DFT results

compound  symmetry  case  theory  remark  result  experimental value
HfTaNbC3  P3m1, #156  -3% uniaxial strain along [0001]  rev-vdW-DF2  -  volume per atom 11.3 Å³/atom  -
MoCd6  Fm-3m  -  MACE-MPA-0 (machine-learned potential)  -  enthalpy of formation 0.18 eV atom⁻¹  -
B2NP  C2/m, #12  -  rVV10  -  enthalpy of formation -0.29 eV atom⁻¹  -
Ti3Se4  C2/m  -  r²SCAN  -  volume per atom 20.4 Å³/atom  -
CaCl2  R-3m, #166  -  PBE+D3(BJ)  -  calculated lowest direct bandgap 5.549 eV  CaCl2 (Pnnm): band gap = 10.5 eV (single crystal, XPS and quantum yield)
Sr2ZrMoO6  P4/mmm, #123  -  GGA-PBEsol  -  enthalpy of formation -2.89 eV atom⁻¹  -
ordered Si1.5Ge3.5C  Cm, #8  -  PET-OMAD-S (machine-learned potential)  -  wavenumber of the lowest-lying optical phonon at the Brillouin zone centre (negative if imaginary) 58.24 cm⁻¹  -
ordered ZnS0.5Se0.5  Cm, #8  +1% biaxial strain in the (100) plane  r²SCAN  -  calculated lowest direct bandgap 2.211 eV  -
RuSbS  P2_1/c, #14  -  GGA-PBEsol  -  volume per atom 18.1 Å³/atom  -
MgAl2ZrO6  R32  -  r²SCAN  -  volume per atom 9.4 Å³/atom  -
PdCo3  R-3m, #166  -  MACE-MPA-0 (machine-learned potential)  without LO-TO splitting  highest-frequency Γ mode without LO–TO splitting 235 cm⁻¹  -
MnTe  Fm-3m, #225  +1.5% biaxial strain in the (111) plane  RPBE  not the ground state  total magnetic moment per atom 2.41 μ_B/atom  -
SrAl2SnO6  I-42m, #121  -  SevenNet-0 (machine-learned potential)  -  wavenumber of the lowest-lying optical phonon at the Brillouin zone centre (negative if imaginary) -205.3 cm⁻¹  -
3R-WS2  R3m, #160  +1% uniaxial strain along [0001]  PBE+D3(BJ)  -  harmonic mean of the directional hole effective masses 0.653 mₑ; energy relative to the unstrained structure 0.216 meV per atom; longitudinal stress in uniaxial tension (+) or compression (−) 0.539 GPa  WS2 (single layer, P63/mmc): hole mass = 0.4 m_e (monolayer, film, 110 K, ARPES)
LaYAl2O6  R32, #155  -3% uniaxial strain along [0001], other dimensions held  LDA  -  calculated lowest direct bandgap 4.450 eV  -
BaSbCl  Cc  +0.5% uniaxial strain along [010]  GGA-PBEsol  -  volume per atom 36.0 Å³/atom  -
HfTi2Si3  Cmmm, #65  -  r²SCAN  -  volume per atom 15.5 Å³/atom  -
CoPd  Pm-3m, #221  -  revPBE  -  density of states within about 0.2 eV of the Fermi energy 1.530 states/eV per atom; average Fermi velocity 2.521 10⁵ m/s; degree of spin polarisation around EF -87.49 %; highest spin moment of any atom 2.005 μB  Co0.5Pd0.5 (alloy, Fm-3m): ordered moment = 1.97 μB (for Co, magnetic diffuse neutron scattering)
GeF2  P4_2/mnm, #136  -  r²SCAN  doubtful: it includes the strain energy of another functional's geometry  total energy with respect to the Pnma structure 235.5 meV per atom  -
GeSi4C4Sn  Imm2  -1% biaxial strain in the (001) plane  GFN1-xTB (tight binding)  -  density of states within about 0.2 eV of the Fermi energy 0.184 states/eV per atom; energy relative to the unstrained structure 2.104 meV per atom; average in-plane normal stress (+ tensile, − compressive) -2.563 GPa  -
ZnTe  -  -1% biaxial strain in the (110) plane  r2SCAN+D3(BJ)  -  calculated bandgap 1.96 eV  unstrained ZnTe (F-43m): band gap = 2.26 eV (bulk)
In2GaP3  I-4m2, #119  -  PET-MAD-S 1.6 (machine-learned potential)  -  enthalpy of formation -0.40 eV atom⁻¹  -
Hf2CN  R-3m  +3% uniaxial strain along [0001], other dimensions held  vdW-DF-cx  -  density of states within about 0.2 eV of the Fermi energy 0.231 states/eV per atom; average Fermi velocity 8.986 10⁵ m/s  -
ordered GaSe0.25S0.75  P3m1, #156  -  PBE+D3(BJ)  doubtful  electron effective mass 0.18 mₑ  -